First-principles data

A Hg atom occupying an Al lattice site (Hg_{Al}) in LiAlSi2O6 (C222) (1 in 4) was studied in MS1 (remark: doubtful: it includes the strain energy of another functional's geometry), where its substitution energy E_sub equals 9.65 eV. Within PBEsol, chalcopyrite ZnGeSb2 (I-42d) is found to have an enthalpy of formation of 0.03 eV atom⁻¹. A neutral Mg-on-Y antisite in MgY3N (Pm-3m) (40-atom cell) was studied in r2SCAN, where its average displacement of first-nearest-neighbor atoms away from the defect site equals 0.045 Å and its greatest distance moved by any host atom equals 0.050 Å. A neutral C vacancy defect (Vac_{C}) (site 3 of 5) in niobium tungsten molybdenum carbide (NbW3MoC5) (P3m1) (40-atom cell, from the pure elements) was studied in SG4 (remark: doubtful: it includes the strain energy of another functional's geometry), where its formation enthalpy equals 2.67 eV. A Si atom occupying a Pb lattice site (Si_{Pb}) in rocksalt lead selenide (12.5% Si) was studied in r²SCAN+rVV10, where its theoretical E_LUMO − E_HOMO equals 0.178 eV. BaAu2GeTe4 (I222) was studied in optPBE-vdW, where its theoretical E_g^dir equals 0.158 eV. Within PET-OMat-S (machine-learned potential), intermetallic Hf4FePt (P4/mcc) is found to have a G_Hill of 31.95 GPa, an aggregate Young's modulus Y (VRH) of 88.96 GPa, an elastic modulus C11 of 200.2 GPa, an elastic modulus C12 of 155.6 GPa, an elastic modulus C13 of 80.23 GPa and an elastic modulus C33 of 212.2 GPa. cadmium zinc sulfide (Cd3Zn2S5) (Cm) was studied in r2SCAN, where its reciprocal of the direction-averaged inverse hole effective mass equals 0.411 mₑ. AgSbS3 (C2/m) was studied in r2SCAN, where its avg. distance from S to its 3 NNs equals 2.552 Å. Within HSE06, the (110) surface of barium strontium zinc phosphide (BaSrZnP2) (Cmc21) (8.2 Å film) is found to have an electron affinity of 1.47 eV. Within PET-OMat-S (machine-learned potential), Ce2YCd9 (Immm) is found to have a transverse acoustic velocity v_T in polycrystalline form of 1.627 km/s and a Debye temperature Θ_D from the average sound velocity of 187.3 K. Within r²SCAN0, a neutral native O interstitial (O_{i}) in ferrous pyrophosphate (P21/c) (44-atom cell) is found to have a theoretical E_LUMO − E_HOMO of 2.201 eV, a net spin magnetization integrated over the cell of 34 μ_B and a max. atomic spin moment m_s of 4.197 μ_B. A Br atom occupying a Se lattice site (Br_{Se}) (next to 2 Cu and 2 Ge) in orthorhombic copper germanium selenide (1 in 15) was studied in r2SCAN, where its substitution energy E_sub equals 0.55 eV. Within WC, the (0001) surface of SnNi2Se3 (P-3m1) (10.1 Å film) is found to have an E_vac − E_F of 4.58 eV. intermetallic ZrGa2Al3(001) surface (C2/c) (7.8 Å film) was studied in PBEsol, where its E_vac − E_F equals 4.17 eV. Within HSEsol, tin disulfide (R-3m) is found to have a theoretical largest gap near E_F of 2.164 eV and a theoretical E_LUMO − E_HOMO of 2.164 eV. As measured, SnS2 (2H polytype, hexagonal layered, P-3m1) has a band gap of 2.48 eV (single crystal, 0 K, FTIR optical absorption). Within r2SCAN, intermetallic V7Ru (I4/mmm) is found to have an enthalpy of formation of -0.20 eV atom⁻¹. intermetallic Ta4Nb4Mo (I4/mmm) was studied in PET-OMAD-S (machine-learned potential), where its minimum optical phonon frequency ω_min at the Γ point (imaginary modes negative) equals 79.37 cm⁻¹. Within GAM, intermetallic Ni5In3 (Cmmm) (remark: doubtful: the average over energy may be far from the value at the Fermi level itself, and can even change the other way) is found to have a density of electronic states g(E) within roughly 0.4 eV on either side of the Fermi level of 0.588 states/eV per atom. Within rev-vdW-DF2, a neutral Y vacancy defect (Vac_{Y}) in strontium yttrium sulfide (Sr2YS3) (P-3m1) (24-atom cell) is found to have a density of electronic states g(E) within roughly 0.4 eV on either side of the Fermi level of 0.168 states/eV per atom. magnesium rhodium aluminum silicide (Mg3RhAl3Si2) (P-62m) was studied in HSE06 (remark: doubtful), where its density of electronic states g(E) within roughly 0.2 eV on either side of the Fermi level equals 0.331 states/eV per atom. Within vdW-DF2, a S atom occupying an O lattice site (S_{O}) (site 4 of 4) in haradaite (SrVSi2O7) (1 in 28) is found to have a net spin magnetization integrated over the cell of 4.001 μ_B and a max. atomic spin moment m_s of 0.959 μ_B. Within MS-PBEl, intermetallic TaMn4Ru (F-43m) (remark: doubtful: the average over energy may be far from the value at the Fermi level itself, and can even change the other way) is found to have a density of electronic states g(E) within roughly 0.4 eV on either side of the Fermi level of 1.091 states/eV per atom. Within HSE06, a slab model of the (100) surface of intermetallic V4Rh5 (about 8 Å thick ({110} on the underlying cubic axes)) is found to have a density of electronic states g(E) within roughly 0.2 eV on either side of the Fermi level of 0.754 states/eV per atom.